First-principles data

With PBE+D3(BJ), we obtain for magnesium germanium nitride (space group No. 160) an atomic volume of 12.3 Å3/atom.

With PBE+U, we obtain for Rb2AgCrF6 (space group Fm-3m) a formation enthalpy of -2.75 eV/atom.

Calculations on alpha-quartz silica with PET-OMAD-S+D3(BJ) (machine-learned potential) yield an atomic volume of 12.3 Å3/atom. Experiment gives it a volume of 12.56 Å³/atom (diffraction).

With PBE0@PBE, we obtain for Ruddlesden-Popper Ba2SnO4 (space group I4/mmm) (-3% biaxial strain in the (110) plane) a calculated bandgap energy of 5.40 eV.